Simulation summary

Ba2MgCu in R3m was studied in MACE-MPA-0 (machine-learned potential) (remark: without LO-TO splitting), where its highest zone-center phonon equals 196 cm-1.
Rh7Pt in Fm-3m was studied in DFT (PBEsol) (remark: without LO-TO splitting), where its highest zone-center phonon equals 246 cm-1.
Within hybrid DFT (HSE06), TiIrBi in F-43m (remark: without LO-TO splitting) is found to have a highest zone-center phonon of 210 cm-1.
AgZr6Al in P4/mmm (on the lattice of MgZr6Al) was studied in DFT (PBEsol), where its density of states within about 0.2 eV of the Fermi level equals 0.969 states/eV per atom.
Mg4IrPtSi2 in P-6m2 was studied in DFT (PBEsol) (remark: doubtful), where its resistivity from phonons at 300 K (along c) equals 276.0 μΩ cm.
Within DFT (r2SCAN), platinum diphosphide in C2/c is found to have a density of 8.435 g/cm³, a mean distance to the nearest neighbour of 2.256 Å, a lattice constant a of 7.006 Å, a lattice constant b of 5.825 Å, a lattice constant c of 5.830 Å and a β of the conventional cell of 121.7 °. In experiments on PtP2 (pyrite, Pa-3), the density is 9.25 g/cm³.
Within PET-MAD-S 1.6 (machine-learned potential), HfNb2VC4 in I4/mmm is found to have a bulk modulus of 258 GPa.
Within PET-OMat-S (machine-learned potential), Sn3PbS3Se in Cm is found to have a bulk modulus of 34 GPa.
AuN2Te in P-1 was studied in HSE06+D3(BJ), where its shear modulus (Hill average) equals 4.90 GPa, its Young's modulus (Hill average) equals 12.79 GPa and its Poisson's ratio (Hill average) equals 0.305.
Within DFT (r2SCAN), Pt3Zn in I4/mmm is found to have a volume of 14.9 Å³/atom. In the lab, Pt3Zn (Pm-3m) shows a volume of 14.75 Å³/atom (diffraction).
Within hybrid DFT (HSE06), ZnAu in R-3m (1 + 1 superlattice) is found to have a theoretical band gap of 0.00 eV. Measurements on ZnAu (CsCl type, Pm-3m) find a band gap of 0 eV (a metal, no gap).
BaAgZn2 in R3m was studied in hybrid DFT (HSE06), where its lowest optical phonon at the zone centre (negative if imaginary) equals 47.94 cm⁻¹.
Within DFT (r2SCAN), In3Al2SbTe6 in C2/m is found to have a formation energy of -0.29 eV/atom.
ordered Sn0.25Si0.25Ge0.5 in Fmm2 (+4.5% biaxial strain in the (010) plane) was studied in GFN1-xTB (tight binding), where its volume equals 27.4 Å³/atom.
Within N12, BaMgAg2Al in I-4m2 is found to have a volume of 24.3 Å³/atom.
Within DFT (r2SCAN), Hf2Sn in P63/mmc (remark: doubtful) is found to have a density of states within about 0.2 eV of the Fermi level of 0.367 states/eV per atom.
AlB2-type MgB2 in P6/mmm was studied in hybrid DFT (HSE06) (remark: doubtful: it includes the strain energy of another functional's geometry), where its formation energy equals -0.12 eV/atom. In experiments on MgB2 (P6/mmm), the formation enthalpy is -51.5 kJ/mol (calorimetry).
Within MS2, CdSc2ZrO in P4/mmm is found to have a formation energy of -1.36 eV/atom.
ordered Mg0.5Zn0.5O in P3m1 (+2% biaxial strain in the (0001) plane) was studied in PBEsol on HSE06 bands + spin-orbit coupling, where its electron mobility at 300 K (mean over directions) equals 152.4 cm²/(V s), its electron mobility at 300 K (in the strained plane, on average) equals 180.6 cm²/(V s) and its electron mobility at 300 K (normal to the strained plane) equals 96.06 cm²/(V s).
ordered Zr0.5Ti0.5AgCuIn in P-4m2 was studied in AM05, where its density of states within about 0.2 eV of the Fermi level equals 0.466 states/eV per atom.
AlBN2 in Pm (+2% uniaxial strain along [100]) was studied in r2SCAN+rVV10, where its volume equals 9.6 Å³/atom.
Within DFT (r2SCAN), BaSrB2S5 in P1 is found to have a static dielectric constant of 7.9.
MgZnCd2S3Se in Cm was studied in DFT (r2SCAN), where its mean electronic relative permittivity equals 5.189 and its long-wavelength refractive index (mean over directions) equals 2.278.
NbPtNi4 in F-43m was studied in AM05, where its density of states within about 0.2 eV of the Fermi level equals 0.796 states/eV per atom.